PET-MAD-S 1.6 (machine-learned potential) run on Mg₄LaY (space group #216), -3% biaxial strain in the (110) plane finished: E(ε) − E(0) = 12.43 meV/atom, ⟨σ∥⟩ (tension positive) = -2.526 GPa
PBEsol+SOC run on NaLi₂MoF₆ (space group #148) finished: calculated electronic band gap = 1.94 eV
PBEsol+SOC run on HfTiMoAu (space group #99) (remark: doubtful) finished: DOS near EF (about ±0.2 eV) = 0.789 states/eV per atom
DFT-HSE06 run on KNaIn₂Br₄ (space group #10) finished: mean atomic volume = 35.0 Å3/atom
HISS run on cubic CdF₂ finished: calculated electronic band gap = 6.38 eV; vs experiment: band gap 8.0 eV (cubic fluorite)
DFT-PBEsol run on BaRu2Cd (space group R-3m) finished: mean atomic volume = 25.3 Å3/atom
DFT-r2SCAN run on CoPt₃ (space group #12) finished: net magnetic moment μ = 0.78 μB/atom; vs experiment: Co0.25Pt0.75 (Pm-3m): saturation moment per atom 0.61 μB
B3LYP run on BiSeBr (space group P21/m) finished: calculated electronic band gap = 2.34 eV; vs experiment: BiSeBr (Pnma): optical gap 1.54 eV (light polarised E perpendicular to c)